First-principles data

At the Stillinger-Weber (force field) level, hexagonal zinc sulfide (+4.5% shear deformation between [1-100] and [0001]) (remark: without LO-TO splitting) shows a maximum zone-center phonon frequency (no LO-TO splitting) of 474 cm-1. Measurements on unstrained ZnS (F-43m) find a highest zone-centre phonon of 277 cm⁻¹ (Raman scattering at room temperature). At the PBEsol level, Ga<sub>2</sub>Sb (P6<sub>3</sub>/mmc, No. 194) (+2.4% [0001] uniaxial strain, lateral dimensions fixed) (remark: without LO-TO splitting) shows a maximum zone-center phonon frequency (no LO-TO splitting) of 144 cm-1.